Computed values

GW (G0W0@PBE) run on cubic TiCaO3 in #221 finished: computed band gap = 3.39 eV [experiment: TiCaO3 (Pnma): band gap 3.5 eV (approximate value)]
BLYP run on calcite-type GaBO3 finished: electron effective mass = 0.55 m_e
r2SCAN+rVV10 run on In2Al2P3Sb in Pm finished: transverse speed of sound in a polycrystal = 2.930 km/s, elastic Debye temperature = 333.0 K
GGA-PBE run on WSSe, sheet, +1% biaxial strain in its plane finished: mean distance to the nearest neighbour = 2.472 Å, height between the outermost atoms = 3.229 Å, shortest distance from W to its first shell of neighbours = 2.434 Å, longest distance from W to its first shell of neighbours = 2.548 Å
PET-OMat-S (machine-learned potential) run on rhombohedral AlInPSb in #160, ε_biax = -1.2% in the (0001) plane finished: energy relative to the unstrained cell = 2.198 meV/atom, mean in-plane stress, positive in tension = -1.065 GPa
GGA-PBE run on In2SeS, freestanding sheet, in-plane strain: -1%, biaxial (remark: doubtful) finished: ionization potential = 6.31 eV
SCAN run on CdZnTe2 in P-4m2 finished: computed band gap = 1.16 eV
GGA-PBE run on LaLuAl2O6 in I-42m finished: volume = 10.7 Å³/atom
GGA-PBEsol run on cubic RuSrO3 finished: Poisson's ratio (Hill average) = 0.309, longitudinal speed of sound in a polycrystal = 6.625 km/s, transverse speed of sound in a polycrystal = 3.483 km/s, elastic Debye temperature = 507.1 K [experiment: RuSrO3 (Pnma): Poisson's ratio 0.343 (polycrystal, 97% dense, ultrasonic pulse-echo), longitudinal speed of sound 6.312 km/s (polycrystal, 295 K, experimental column of Table IV), transverse speed of sound 3.083 km/s (polycrystal, 295 K, experimental column of Table IV); RuSrO3 (orthorhombic distorted perovskite, Pnma): Debye temperature 368 K (ceramic, calorimetric, thermal relaxation calorimetry)]
r²SCAN run on cubic Ir4InCuO8 in #216 finished: computed band gap = 0.00 eV
GGA-PBE run on tetragonal Bi6YNa in #123, under an applied pressure of 3 GPa finished: density of states within about 0.2 eV of the Fermi level = 0.453 states/eV per atom
GGA-PBE run on tetragonal BiSbO4 in #115, under an applied pressure of 8 GPa finished: lattice constant a = 3.629 Å, lattice constant c = 5.681 Å, density = 8.762 g/cm³, mean distance to the nearest neighbour = 2.172 Å, shortest distance from Sb to its first shell of neighbours = 2.069 Å, longest distance from Sb to its first shell of neighbours = 2.069 Å
r²SCAN run on alpha-Ta finished: volume = 18.1 Å³/atom [experiment: volume 18.06 Å³/atom (diffraction)]
GGA-PBE run on HfO2 in P42/nmc, +2.25% biaxial strain in the (001) plane finished: energy relative to the unstrained cell = 19.15 meV/atom, mean in-plane stress, positive in tension = 11.89 GPa
r2SCAN+rVV10 run on trigonal ReTi3S7Te in #156 finished: density of states within about 0.4 eV of the Fermi level = 0.553 states/eV per atom, spin polarisation near the Fermi level = 22.27 %, largest spin moment on one atom = 0.649 μB
PBE+U run on monoclinic Mn5LaSr4O13 in #6 finished: largest spin moment on one atom = 3.870 μB